- AuCuSn2 (P-3m1), (11-20) face, slab thickness = 4.2 Å: DFT-PBEsol surface energy 0.83 J/m²
- MoSSe (P-3m1), atomically thin sheet, thickness 1 layer: DFT-r2SCAN (remark: doubtful) ionization energy 5.45 eV
- γ-CuBr (F-43m): CHGNet 0.3.0 (machine-learned potential) volume 23.0 Å³ per atom; vs experiment: volume 23.03 Å³/atom (diffraction)
- CdSc2S4 (I-4), Zn substituting for Sc (site 2 of 2), 1 in 10: DFT-r2SCAN net spin moment of the cell 1 μB, largest spin moment on one atom 0.102 μB
- rocksalt ZrN: PET-OMat-S (machine-learned potential) bulk modulus 239 GPa; vs experiment: bulk modulus 216 GPa (single crystal, from measured single-crystal elastic constants)
- Si3CSn2 (Imm2): DFT-PBEsol formation energy 0.43 eV per atom
- half-Heusler TaFeSb, (110) face, slab thickness = 10.4 Å: WC (remark: doubtful: it includes the strain energy of another functional's geometry) surface energy 2.31 J/m²
- CoWP (Pnma), (010) surface, 3.8 Å film: DFT-PBE work function 4.54 eV
- InAlSbBi (R3m), (11-20) face, slab thickness = 4.6 Å: SCAN electron affinity 3.83 eV
- CrFeTe2 (P-3m1), (11-20) face, slab thickness = 4.0 Å: DFT (LDA) magnetic moment 1.22 μB per atom
- HfTi2NbN4 (P3m1), Zr substituting for Ti (site 1 of 2), 1 in 8: SevenNet-l3i5 (machine-learned potential) substitution energy 0.12 eV
- BaSr3Zr2O8 (Amm2): HSE06@PBE calculated band gap 5.11 eV